First-principles data

formula  space group  case  theory  remark  result  observed
3R β-CuCNS  R3m  -  DFT-HSE06  -  calculated largest spacing between adjacent energy levels near the Fermi level 3.530 eV; calculated energy gap between occupied and unoccupied states 3.530 eV  band gap 3.6 eV (beta, hexagonal (rhombohedral), powder, UV-visible absorption)
Pb2GeBr6  P-31m  nanosheet, 1 monolayer  SG4  doubtful: it includes the strain energy of another functional's geometry  heat of formation -0.84 eV/atom  -
Pb3O4  P42/mbc  Al substituting for Pb (6-fold site), 1 in 12  DFT-HSE06  -  calculated largest spacing between adjacent energy levels near the Fermi level 1.927 eV; calculated energy gap between occupied and unoccupied states 0.000 eV  undoped Pb3O4 (red lead, P42/mbc): band gap 2.14 eV
NiRhMg4  I422  -  DFT-PBEsol  -  C44 32.41 GPa; Poisson's ratio (Voigt–Reuss–Hill average) 0.302; polycrystalline P-wave velocity 5.164 km s⁻¹; S-wave velocity of the polycrystalline material 2.752 km s⁻¹; Debye temperature from elastic wave velocities 352.6 K  -
Nb2MoRu  P4/mmm  neutral Ru-on-Mo antisite, 32-atom cell, from the pure elements  r²SCAN+SOC  doubtful: it includes the strain energy of another functional's geometry  defect formation energy -0.08 eV  -
IrSr4O6  R-3c  tellurium-for-iridium substitution, substituted fraction x = 1/4  DFT-r2SCAN  -  unit-cell parameter a 9.776 Å; lattice parameter c 11.94 Å; mean dopant–neighbour distance over the 6 closest atoms 1.946 Å; relative change in mean atomic volume 1.291 %  -
CoTi3Si2  Pnnm  -  DFT-PBEsol  without LO-TO splitting  highest optical phonon frequency at Γ 462 1/cm  -
TeSO4  Cc  neutral Li interstitial, 24-atom cell, from the pure elements  DFT-PBEsol  -  defect formation energy -0.99 eV  -
Ni2Co6PtIr  Pm  -  DFT-HSE06  -  heat of formation -0.17 eV/atom  -
CsRb3Mg4P4  I4mm  -  DFT (LDA)  doubtful: it includes the strain energy of another functional's geometry  heat of formation -0.68 eV/atom  -
PVS4  P-1  neutral sulfur interstitial, 36-atom cell, chemical potentials of the pure elements  r²SCAN+D3(BJ)  doubtful: it includes the strain energy of another functional's geometry  defect formation energy 1.71 eV  -
TaWMo4Al2  R-3m  Hf substituting for Ta, 1 in 4  DFT-PBEsol  -  ΔE_sub 0.42 eV  -
MnMg2BaSe4  Cmcm  neutral selenium vacancy (next to 3 Mg and 1 Mn), 32-atom cell, chemical potentials of the pure elements  DFT-r2SCAN  -  defect formation energy 3.54 eV  -
ZrLa7  Fm-3m  -  DFT-HSE06  -  near-Fermi-level density of states (DOS, window half-width ≈ 0.4 eV) 1.263 states/eV per atom  -
Al2Pd5La(1 0 0)  I4/mmm  4.2-Å-thick slab  DFT-PBEsol  -  workfunction 3.93 eV  -
Nb9Pd25Ge2  Cm  close pair  DFT-HSE06  doubtful: it includes the strain energy of another functional's geometry  pairwise interaction energy ΔE_int (positive = repulsive) 1.183 eV  -
ZnMgO2  Cmmm  neutral oxygen vacancy (site 3 of 4), 24-atom cell, chemical potentials of the pure elements  DFT-PBEsol  -  defect formation energy 4.78 eV  -
Mg4SrGe3  P4/mmm  neutral magnesium vacancy, 32-atom cell, chemical potentials of the pure elements  DFT-HSE06  doubtful: it includes the strain energy of another functional's geometry  defect formation energy 1.36 eV  -
Cs2PdTe2  Immm  (100) surface, 8.1 Å film  HISS  doubtful: it includes the strain energy of another functional's geometry  surface energy σ 0.43 J/m²  -
Al6BAs7  R3m  -  RS-DDH  -  calculated largest spacing between adjacent energy levels near the Fermi level 1.009 eV; calculated energy gap between occupied and unoccupied states 1.009 eV  -
HgPdCs2Cl6(1 0 0)  I4/mmm  7.4-Å-thick slab  optB88-vdW  -  calculated minimum direct band gap 1.713 eV  -
TiCo4Au  F-43m  -  DFT-PBEsol  -  volume per atom 12.3 Å^3/atom  -
Al3GaPt4Sr2  P-4m2  -  WC  -  near-Fermi-level density of states (DOS, window half-width ≈ 0.4 eV) 0.479 states/eV per atom  -
orthorhombic SZO  Pnma  silver-for-zirconium substitution, substituted fraction x = 1/8  DFT-PBEsol  doubtful  total spin moment per cell 0.111 μB; largest local magnetic moment (spin contribution) 0.039 μB  -
Y5P4S  I4/m  -  DFT-r2SCAN  -  near-Fermi-level density of states (DOS, window half-width ≈ 0.2 eV) 0.174 states/eV per atom  -
Pd2Sc3Ge4  C2/m  neutral palladium vacancy, 27-atom cell, chemical potentials of the pure elements  PET-MAD-S 1.6 (machine-learned potential)  -  defect formation energy 1.43 eV  -
WTa3S6Se2  Imm2  neutral selenium antisite on the sulfur site (next to 2 Ta and 1 W), 24-atom cell, chemical potentials of the pure elements  r²SCAN+rVV10+SOC  doubtful: it includes the strain energy of another functional's geometry  defect formation energy 0.53 eV  -
Fe8Nb3Y  P3m1  -  DFT-PBEsol  doubtful  near-Fermi-level density of states (DOS, window half-width ≈ 0.4 eV) 1.257 states/eV per atom; spin polarization near the Fermi level -10.16 %; largest local magnetic moment (spin contribution) 1.473 μB  -
Ir2TiCaGe(1 0 0)  I-4m2  4.0-Å-thick slab  mBEEF  -  workfunction 3.59 eV  -
CoFeCuGe2  Pmma  lithium-for-copper substitution, doped with 12.5% lithium  vdW-DF3-opt1  -  near-Fermi-level density of states (DOS, window half-width ≈ 0.4 eV) 0.643 states/eV per atom  -
AcCN2F  P21/m  neutral F vacancy, 40-atom cell  TM  -  total spin moment per cell 1 μB; largest local magnetic moment (spin contribution) 0.085 μB  -
BiK2Rb  P-6m2  strontium-for-potassium substitution (next to 3 Bi and 6 K), substituted fraction x = 1/12  AM05  doubtful  ΔE_sub -0.21 eV  -